Calculations on Hf2Ti2CrN5 [I4mm] with DFT-PBEsol yield a density ρ of 9.419 g/cm3, an average nearest-neighbour interatomic distance of 2.092 Å, a lattice parameter along the a axis of 3.066 Å, a length of lattice vector c of 21.57 Å and a mean bond length between the Cr site and its 6 nearest neighbours of 2.143 Å.
With SevenNet-l3i5 (machine-learned potential), we obtain for tetragonal ZrGeO₄ (zirconium orthogermanate) [P4̄2₁m, No. 113] (remark: without LO-TO splitting) a top zone-centre optical mode of 776 1/cm. Measurements on ZrGeO4 (I41/a) find a highest zone-centre phonon of 802 cm⁻¹ (powder, Raman spectroscopy).
Calculations on beta-lithium aluminide [Fd3̄m, No. 227] with WC yield a density of states within about 0.2 eV of the Fermi energy of 0.178 states/eV per atom and an average electron speed at the Fermi level of 5.539 10⁵ m/s.
With PET-OMat-S (machine-learned potential), we obtain for CoRuNi2Ge4 [Pm] a mean atomic volume of 13.9 Å3/atom.
Calculations on cubic AuNiZn₂ [Fm3̄m, No. 225] with DFT-PBEsol (remark: without LO-TO splitting) yield a top zone-centre optical mode of 189 1/cm.
Calculations on GeSi3 [R3m] (+2.4% biaxial strain in the (0001) plane) with PBE0 yield a calculated electronic band gap of 1.60 eV.
With MACE-MPA-0 (machine-learned potential), we obtain for rhombohedral MgSiAs₂ (magnesium silicon arsenide) [R3̄m, No. 166] a formation energy per atom of -0.14 eV per atom.
Calculations on hexagonal Cu₂SnBi [P6̄m2, No. 187] with revPBE yield a density of states within about 0.2 eV of the Fermi energy of 0.394 states/eV per atom.